Computed values

| formula | symmetry | measured | functional | volume [Å³ per atom] |
|---|---|---|---|---|
| SiGe2 | C2221 | - | Tersoff (force field) | 20.5 |
| nantokite (copper(I) chloride) | - | volume = 19.90 Å³/atom (diffraction) | GFN1-xTB (tight binding) | 20.9 |
| Ti<sub>2</sub>HfCN<sub>2</sub> | #71 | - | PET-OMat-S (machine-learned potential) | 10.6 |
| intermetallic KEuAu<sub>2</sub>Al<sub>2</sub> | #8 | - | MACE-MPA-0 (machine-learned potential) | 24.6 |
| zinc-blende GaP | F-43m | volume = 20.24 Å³/atom (diffraction) | GFN1-xTB (tight binding) | 22.5 |
| HfSeTe | #156 | - | PBE+D3(BJ) | 26.4 |
| face-centered cubic lithium | - | volume = 21.35 Å³/atom (diffraction) | PBE | 20.3 |
| lithium metagermanate | #36 | volume = 10.66 Å³/atom (diffraction) | rigid-ion Morse (force field) | 11.0 |
| intermetallic BaPtZnGa | #160 | - | PET-MAD-S 1.6 (machine-learned potential) | 24.5 |
| chalcopyrite copper aluminum diselenide | - | volume = 21.54 Å³/atom (diffraction) | PBE+D3(BJ) | 21.9 |
| intermetallic TiW<sub>2</sub> | #69 | - | PBEsol | 15.7 |
| zirconium niobium carbide ZrNbC<sub>2</sub> | #166 | - | SevenNet-l3i5 (machine-learned potential) | 12.2 |